According to DFT-PBE, tetragonal HgCu$_2$SiS$_4$ [I$\bar{4}$, no. 82] has an E$_{form}$ of -0.4 eV/atom.
According to DFT-PBE, 3R-TiLiS$_2$ [R$\bar{3}$m, no. 166] has a theoretical VBM–CBM gap of 0.0 eV.
At the PET-MAD-S 1.6 (machine-learned potential) level, TiGeO4 [Cmmm] (+2% biaxial strain in the (100) plane) shows a strain energy of 13.54 meV per atom and a mean in-plane stress σ$_∥$ (positive = tensile) of 10.61 GPa.
At the rSCAN level, thenardite (Na$_2$SO$_4$) (+1.5% (001) biaxial strain) (remark: doubtful) shows a hole conductivity effective mass (directional harmonic mean) of 4.803 m_0.
According to DFT-PBEsol, Sn2GeSi [Pmm2] has an E$_{form}$ of 0.1 eV/atom.
According to DFT (LDA), Sb2Se3 [Pnma] (remark: doubtful: it includes the strain energy of another functional's geometry) has an E$_{form}$ of -0.2 eV/atom. When it is measured, the formation enthalpy is -128.7 kJ/mol, or -0.2668 eV/atom (298.15 K, weighted average of two determinations, calorimetry).
At the DFT (LDA) level, K3Cl2I [P-6m2] (at 2 GPa) shows a theoretical minimum direct energy gap of 3.201 eV.
According to SevenNet-0 (machine-learned potential), monoclinic WP$_2$ [C2/m, no. 12] (+1% (010) biaxial strain) has an atomic volume of 15 Å³/atom. As measured, unstrained WP2 (C2/m) has a volume of 14.60 Å³/atom (diffraction).